Computed values

crystal & symmetry & system & theory & result & measured \\
\hline
PbB2ZrO6 & #148 & - & r²SCAN & lattice constant a 5.080 Å; lattice constant c 16.66 Å & - \\
cubic ceric oxide & - & germanium at the oxygen position (GeO), 3.12% Ge doping & PBEsol & lattice constant a 5.485 Å; mean distance from the doped site to its 4 nearest neighbours 2.066 Å; change in volume per atom 4.813 % & - \\
potassium rhodium arsenide (KRh2As2) & #139 & - & r²SCAN & lattice constant a 3.997 Å; lattice constant c 13.44 Å; density 6.106 g/cm³; mean distance to the nearest neighbour 2.631 Å; shortest distance between two atoms 2.425 Å & a = 3.987 Å \\
titanium tin selenide (TiSnSe4) & #164 & antimony at the titanium position (SbTi), on 1 of 6 sublattice sites & r2SCAN+D3(BJ) & lattice constant a 3.735 Å; lattice constant c 24.40 Å; mean distance from the doped site to its 6 nearest neighbours 2.731 Å; change in volume per atom 1.510 % & - \\